Computed values

Measurements on Pd3Mn (I4/mmm) find a volume of 14.83 Å³/atom (diffraction).
Task: estimate the GGA-PBE result for L12 Pd<sub>3</sub>Mn.
Answer: atomic volume 15.1 Å3/atom

Q: What does PET-OMat-S (machine-learned potential) give for NiCu<sub>3</sub>Al<sub>4</sub> in #123 (ε<sub>biax</sub> = +1.5% in the (110) plane)?
A: The atomic volume is 13.1 Å3/atom.

Task: estimate the PET-OMat-S (machine-learned potential) result for ordered Ga<sub>1.5</sub>Al<sub>0.5</sub>NP in #156.
Answer: atomic volume 16.0 Å3/atom

Task: estimate the PET-MAD-S 1.6 (machine-learned potential) result for YGaTe2H2 in Pmm2.
Answer: atomic volume 20.4 Å3/atom

Q: What does PET-MAD-S 1.6 (machine-learned potential) give for SnGe<sub>2</sub>S<sub>3</sub> in #139?
A: The atomic volume is 21.8 Å3/atom.

Measurements on unstrained Ni (Fm-3m) find a volume of 10.94 Å³/atom (293 K, diffraction).
Q: What does GGA-PBEsol give for gamma-nickel (ε<sub>biax</sub> = +0.75% in the (111) plane)?
A: The atomic volume is 10.5 Å3/atom.

In experiments on unstrained NbS2Cl2 (C2/m), the volume is 21.90 Å³/atom (diffraction).
Task: estimate the MACE-MPA-0+D3(BJ) (machine-learned potential) result for NbS<sub>2</sub>Cl<sub>2</sub> in #12 (-1.6% [100] uniaxial strain).
Answer: atomic volume 21.5 Å3/atom

Experiment gives OsAs2 (Pnnm) a volume of 16.82 Å³/atom (diffraction).
Q: What does RPBE give for omeiite (OsAs<sub>2</sub>)?
A: The atomic volume is 17.6 Å3/atom.

Q: What does CHGNet 0.3.0+D3(BJ) (machine-learned potential) give for ordered AlP<sub>0.5</sub>As<sub>0.25</sub>Sb<sub>0.25</sub> in #25?
A: The atomic volume is 22.4 Å3/atom.

Q: What does GGA-PBEsol give for HfTaTi<sub>2</sub>O<sub>8</sub> in #47 (ε<sub>biax</sub> = +0.5% in the (001) plane)?
A: The atomic volume is 11.4 Å3/atom.

Q: What does GGA-PBE give for Fe<sub>2</sub>CoCu in #65?
A: The atomic volume is 11.6 Å3/atom.

Task: estimate the optB88-vdW result for Rb<sub>4</sub>IrAuC<sub>4</sub> in #164.
Answer: atomic volume 26.1 Å3/atom

Q: What does GGA-PBEsol give for ordered Sn<sub>0.125</sub>Si<sub>0.875</sub>C in #8?
A: The atomic volume is 11.0 Å3/atom.

Task: estimate the GGA-PBE result for B<sub>4</sub>NP<sub>2</sub>As in #38 (P = 12 GPa).
Answer: atomic volume 10.2 Å3/atom

Q: What does r2SCAN meta-GGA give for K<sub>6</sub>ZnSe<sub>4</sub> in #186?
A: The atomic volume is 32.3 Å3/atom.

Task: estimate the GGA-PBEsol result for ordered Si<sub>0.5</sub>Sn<sub>0.5</sub> in #44.
Answer: atomic volume 26.9 Å3/atom

Task: estimate the r2SCAN meta-GGA result for Hf<sub>8</sub>C<sub>5</sub> in #166.
Answer: atomic volume 15.2 Å3/atom

Task: estimate the GGA-PBE result for Ge<sub>2</sub>SiN<sub>4</sub> in #122 (+1.5% [100] uniaxial strain).
Answer: atomic volume 11.0 Å3/atom

Task: estimate the GGA-PBE result for KNaPbN<sub>2</sub> in #115 (+1.5% [110] uniaxial strain).
Answer: atomic volume 21.9 Å3/atom

Experimentally, PdSi (Pnma) at ambient pressure has a volume of 14.51 Å³/atom (diffraction).
Task: estimate the PET-OMAD-S (machine-learned potential) result for palladium monosilicide (PdSi) in #59 (P = 8 GPa).
Answer: atomic volume 13.4 Å3/atom

Q: What does PBE+U give for Mn<sub>2</sub>Sb<sub>2</sub>Ga<sub>2</sub>O<sub>9</sub> in #55?
A: The atomic volume is 14.0 Å3/atom.

Experimentally, unstrained Sc2Si2O7 (C2/m) has a volume of 11.47 Å³/atom (diffraction).
Q: What does PET-OMat-S+D3(BJ) (machine-learned potential) give for thortveitite (scandium disilicate) in #12 (ε<sub>biax</sub> = +1% in the (001) plane)?
A: The atomic volume is 11.7 Å3/atom.

Task: estimate the r2SCAN+rVV10 result for IGZO (InGaZnO<sub>4</sub>) in #160 (ε<sub>biax</sub> = +1.6% in the (0001) plane).
Answer: atomic volume 11.7 Å3/atom

Q: What does GGA-PBE give for LuNbS₄ in I4̄m2, tetragonal (at 3 GPa)?
A: The atomic volume is 22.4 Å3/atom.

Task: estimate the GGA-PBEsol result for Pb<sub>6</sub>S<sub>5</sub>Se in #12 (P = 2 GPa).
Answer: atomic volume 25.2 Å3/atom

As measured, SiC (R3m) has a volume of 10.35 Å³/atom (diffraction).
Task: estimate the GGA-PBEsol result for B1 silicon carbide.
Answer: atomic volume 8.3 Å3/atom

Task: estimate the GGA-PBE result for Ti<sub>8</sub>C<sub>5</sub> in #166.
Answer: atomic volume 12.4 Å3/atom

Task: estimate the PET-OMAD-S (machine-learned potential) result for ScAlAs<sub>2</sub> in #166.
Answer: atomic volume 19.0 Å3/atom

Task: estimate the GGA-PBEsol result for ordered Mg<sub>0.5</sub>Zn<sub>0.5</sub>WO<sub>4</sub> in #3 (-1% [001] uniaxial strain).
Answer: atomic volume 10.9 Å3/atom

When unstrained TiN (Fm-3m) is measured, the volume is 9.51 Å³/atom (diffraction).
Task: estimate the PET-OMat-S (machine-learned potential) result for osbornite (titanium nitride) (ε<sub>biax</sub> = -0.75% in the (110) plane).
Answer: atomic volume 9.5 Å3/atom

Task: estimate the GGA-PBEsol result for ordered AgCl<sub>0.5</sub>Br<sub>0.5</sub> in #166.
Answer: atomic volume 21.7 Å3/atom

Task: estimate the PBE+D3(BJ) result for ordered Mg<sub>0.5</sub>Zn<sub>0.5</sub>O in #166.
Answer: atomic volume 9.6 Å3/atom